Calculated properties

GaS (R-3m), ε_[0001] = -1.5%, uniaxial | r2SCAN+D3(BJ) (remark: without LO-TO splitting) | highest Γ-point phonon frequency 369 cm⁻¹ [lab value: GaS (3R rhombohedral R-3m): highest zone-centre phonon 362 cm⁻¹ (film, Raman)]